Simulation summary

| compound | space group | case | method | result | experimental value |
|---|---|---|---|---|---|
| AsCu3S3 | P2_13 | - | r2SCAN | energy of formation -0.2 eV per atom | AsCu3S3 (phase not stated): formation enthalpy = -163.9 kJ/mol, or -0.2427 eV/atom (298 K, EMF) |
| BeGa2O4 | P21/m | - | r2SCAN | energy of formation -2.3 eV per atom | - |
| chalcopyrite BCuS2 | - | - | r2SCAN+rVV10 | energy of formation -0.5 eV per atom | - |
| MgAl4Te7 | P1 | - | HSEsol, of the electrons alone, at long wavelengths | birefringence 0.035; refractive index 2.676 | - |
| SnTe | P2_13 | - | r2SCAN | energy of formation -0.2 eV per atom | SnTe (Fm-3m): formation enthalpy = -59.4 kJ/mol |
| AgInTe2 | I-42d | - | r2SCAN | density 5.82 g/cm³; energy above competing phases -37 meV/atom; cohesive energy 2.83 eV/atom | density = 6.05 g/cm³ (chalcopyrite, 298 K), cohesive energy = 2.68 eV per atom (mass spectrometry) |
| Al4P4SZn | R3m | - | HSE06 | least vertical distance from the electrons' band to the next, near its edge, in HSE06, up to 5 eV 0.56 eV | - |
| In4STe2 | P2/m | - | r2SCAN+rVV10 | density 5.90 g/cm³; energy above competing phases 28 meV/atom; cohesive energy 3.09 eV/atom | - |
| C4TaZr3 | Cmmm | - | r2SCAN | energy of formation -1.0 eV per atom | - |
| O3TiZr2 | P-62m | gap: HSE06, wavelength: 365, period: 100, width: 30, height: 150 | r2SCAN, with independent particles | film's refractive index n at 365 nm 2.03; film's extinction coefficient k at 365 nm 2.76 | - |
| BaCaN4 | C2/m | - | r2SCAN | energy of formation -0.6 eV per atom | - |
| AlBO3 | Cc | - | r2SCAN, for one domain at 0 K | size of the longitudinal piezoelectric coefficient d along c 1.8 pC/N | - |
| Er2O2Se | P-3m1 | - | r2SCAN | density 8.91 g/cm³; energy above competing phases -87 meV/atom | - |
| CdCuNb6 | Pm-3 | - | r2SCAN | bulk modulus 167 GPa | - |
| Al6Ba4O13 | P6_3mc | - | an optimally tuned hybrid with spin-orbit coupling | calculated band gap 3.3 eV | - |
| MgZnO2 | P3m1 | - | r2SCANh | energy of formation -2.3 eV per atom | - |
| PtS8Sn3 | P-3m1 | - | optB88-vdW | net moment 0.0 μB per atom | - |
| Pb4Sn2Sb2O13 | C2221 | - | r2SCAN | shear modulus 74 GPa; Young's modulus 190 GPa | - |
| Ca4N9Ta3Ti2 | P2/m | - | r2SCAN | density 7.33 g/cm³; energy above competing phases 41 meV/atom; cohesive energy 6.23 eV/atom; states at Fermi level 0.25 per eV per atom | - |
| MoVW | P3m1 | (10-10) facet | r2SCAN | surface energy 3.3 J/m² | - |
| AsHfO5Tl | Pna2_1 | - | r2SCAN | energy of formation -2.2 eV per atom | - |
| BiLiSe2 | R-3m | temperature: 300, bands: hse06, carriers: holes, doping: 19 | strained cells' stresses (r2SCAN) | longitudinal modulus, as AMSET was given it 72 GPa | - |
| MgZn2-type ScTc2 | - | - | isotropic Eliashberg theory in r2SCAN | superconducting temperature by isotropic Eliashberg theory in r2SCAN 18.4 K | superconducting temperature = 10.9 K |
| N5TaTi4 | I4/m | spin-orbit: if heavy | Eliashberg theory (on r2SCAN's linear response, with PBEsol's spin-orbit correction) | superconducting temperature by isotropic Eliashberg theory 15.5 K; superconducting temperature by anisotropic Eliashberg theory in r2SCAN, with any correction for spin-orbit coupling 15.4 K; electron-phonon coupling λ 0.92; logarithmic mean energy of the phonons that couple in r2SCAN, with any correction for spin-orbit coupling 27.2 meV; Sommerfeld coefficient γ in r2SCAN, with any correction for spin-orbit coupling 18.13 mJ/(mol K²); London penetration depth without defects in r2SCAN, with any correction for spin-orbit coupling 38 nm | - |
| GaInO2 | R3m | - | HSE06+D3 | calculated band gap 0.0 eV | - |
| BiO2 | C2/c | - | r2SCAN+rVV10 | calculated band gap 1.6 eV | optical gap = 2.0 eV (monoclinic, powder, UV-Vis diffuse reflectance) |
| TbCu3FeTi3O12 | R-3 | - | r2SCAN+U | density 6.05 g/cm³; energy above competing phases 14 meV/atom | - |
| O8Pt3Sn | P2/m | temperature: 300 | r2SCAN | lattice thermal conductivity along c at 300 K by the Boltzmann equation in r2SCAN 36.44 W/(m K) | - |
| Pt7I2Br12 | Cmce | temperature: 300 | Boltzmann equation in r2SCAN+rVV10 | mean width of the phonons, as a share of their frequency, at 300 K by the Boltzmann equation in r2SCAN 2.41 %; share of the lattice thermal conductivity that is tunnelling between modes at 300 K by the Boltzmann equation in r2SCAN 17.59 % | - |
| AlSiS3 | R-3 | - | r2SCAN+rVV10 | net moment 0.0 μB per atom | - |
| O4SbSc | Cmmm | temperature: 300 | Boltzmann equation in PET-MAD, on a structure that the potential relaxed and DFT didn't | mean lattice thermal conductivity at 300 K by the Boltzmann equation in a learned potential 33.45 W/(m K); lattice thermal conductivity in its best direction at 300 K by the Boltzmann equation in a learned potential 50.54 W/(m K); lattice thermal conductivity in its worst direction at 300 K by the Boltzmann equation in a learned potential 19.50 W/(m K); ratio of the best direction's lattice thermal conductivity to the worst's at 300 K by the Boltzmann equation in a learned potential 2.59; mean lattice thermal conductivity with one isotope of each element at 300 K by the Boltzmann equation in a learned potential 33.64 W/(m K); mean width of the phonons, as a share of their frequency, at 300 K by the Boltzmann equation in a learned potential 0.96 % | - |
| HfN3ScZr | Imm2 | (105) facet | r2SCAN | surface energy 2.0 J/m² | - |